Simulation summary

rock-salt MgO(110) (10.4 Å film) was studied in DFT-PBE, where its calculated band gap equals 2.12 eV. Experimentally, bulk MgO (cubic, Fm-3m) has a band gap of 7.5 eV. Within DFT-PBEsol, RuAl<sub>2</sub>(10-10) [No. 164] (14.8 Å film) is found to have a calculated band gap of 0.00 eV. Measurements on bulk RuAl2 (Fddd) find a band gap of 0.3 eV (polycrystal, 95% dense, Arrhenius fit of resistivity above 500 K). Within revPBE, BaSrZrTiO6 [Pmmm] is found to have a calculated band gap of 2.19 eV. A 2D form of InSbSeTe<sub>2</sub> [No. 160] (1 layer) was studied in DFT (LDA), where its calculated band gap equals 0.53 eV. S [No. 154] was studied in DFT-HSE06, where its calculated band gap equals 2.83 eV. As measured, S (Fddd) has a band gap of 2.5 eV. Within DFT-r2SCAN, HfGeSi<sub>2</sub>O<sub>8</sub> [No. 119] is found to have a calculated band gap of 2.24 eV. Within PBE+D3, AlInP<sub>2</sub> [No. 8] is found to have a calculated band gap of 1.69 eV. Measurements on Al0.5In0.5P (alloy, F-43m) find a smallest direct gap of 2.69 eV (film, 5 K). KNaTa2O6 [Pmm2] was studied in DFT-r2SCAN, where its calculated band gap equals 2.68 eV. Within HSE06@PBE, the (001) surface of PbF2 [P41212] (8.0 Å film) is found to have a calculated band gap of 5.73 eV. When bulk PbF2 (CaF2 type, Fm-3m) is measured, the band gap is 5.0 eV (approximate). Within DFT (LDA), Mn<sub>2</sub>IrPt(001) [No. 12] (4.3 Å film) (remark: not the ground state) is found to have a calculated band gap of 0.00 eV. wurtzite GaAs(10-10) [No. 186] (13.8 Å film) was studied in PBE0@PBE, where its calculated band gap equals 2.12 eV. Experimentally, bulk GaAs (cubic, F-43m) has a band gap of 1.35 eV. Within HSE06@PBE, monoclinic AlNbO<sub>4</sub>(100) [No. 12] (17.4 Å film) is found to have a calculated band gap of 5.21 eV. HfZrGe<sub>2</sub>O<sub>8</sub> [No. 82] was studied in GW (G₀W₀@PBE), where its calculated band gap equals 5.75 eV. Within DFT-PBEsol, 3C-Ag(001) (12.0 Å film) is found to have a calculated band gap of 0.00 eV. Experimentally, bulk Ag (Fm-3m) has a band gap of 0 eV (a metal, no gap). Within HSE06@PBE, CsBaI<sub>3</sub>(001) [No. 62] (10.1 Å film) is found to have a calculated band gap of 4.66 eV. Within DFT-PBEsol, Ba<sub>2</sub>CaB<sub>2</sub>O<sub>6</sub>(100) [No. 12] (8.4 Å film) is found to have a calculated band gap of 3.08 eV. Within HSE03, Cs<sub>2</sub>Rb<sub>2</sub>IrCuC<sub>4</sub> [No. 156] is found to have a calculated band gap of 1.25 eV. SnSi<sub>2</sub>Ge<sub>3</sub> [No. 44] was studied in DFT-r2SCAN, where its calculated band gap equals 0.47 eV. Within DFT-PBE, chalcostibite CuSbS<sub>2</sub>(100) [No. 62] (15.0 Å film) is found to have a calculated band gap of 0.25 eV. Experiment gives CuSbS2 (Pnma) an optical gap of 1.5 eV (surface oxidised to antimony oxide, optical measurements). The (010) surface of BaSnS2 [P21/c] (18.1 Å film) was studied in HSE06@PBE, where its calculated band gap equals 2.51 eV. Experiment gives bulk BaSnS2 (monoclinic, P21/c) a band gap of 2.4 eV. Within DFT-r2SCAN, t-LaVO<sub>4</sub> is found to have a calculated band gap of 3.39 eV. Experiment gives LaVO4 (monoclinic monazite, P21/c) a band gap of 3.5 eV (powder). Within DFT-r2SCAN, Al2GaInP4 [R3m] is found to have a calculated band gap of 1.58 eV. Within HSE03, MgSnN<sub>2</sub>(11-20) [No. 156] (8.6 Å film) is found to have a calculated band gap of 0.88 eV. Measurements on bulk MgSnN2 (alloy, Fm-3m) find a band gap of 2.3 eV. zinc-blende GaBi(110) (17.9 Å film) was studied in PBE+D4, where its calculated band gap equals 0.00 eV. VW<sub>3</sub>(010) [No. 65] (8.9 Å film) was studied in DFT (LDA), where its calculated band gap equals 0.00 eV. Li<sub>2</sub>LuBiS<sub>4</sub>(010) [No. 12] (9.6 Å film) was studied in DFT-PBEsol, where its calculated band gap equals 1.12 eV. A thin (001)-oriented layer of RuPt<sub>4</sub> (about 14 Å thick ({110} on the underlying cubic axes), with Pd for the outermost Pt) was studied in revPBE, where its calculated band gap equals 0.00 eV. A 2D form of W<sub>3</sub>MoS<sub>7</sub>Te [No. 8] (1 layer) was studied in PBE0@PBE, where its calculated band gap equals 2.93 eV. The (110) surface of FePtGa2 [P4/mmm] (4.2 Å film) was studied in DFT-PBEsol (remark: doubtful), where its calculated band gap equals 0.00 eV. Sr<sub>4</sub>CuCoN<sub>4</sub> [No. 12] was studied in DFT-PBEsol (remark: doubtful: the gap is so narrow that the bands may be crossed or inverted), where its calculated band gap equals 0.07 eV. CdZnCl4 [C2/m] was studied in r2SCAN+D3(BJ), where its calculated band gap equals 4.31 eV. Within DFT (LDA), Mo2SSe2Te [P21/m] is found to have a calculated band gap of 0.78 eV.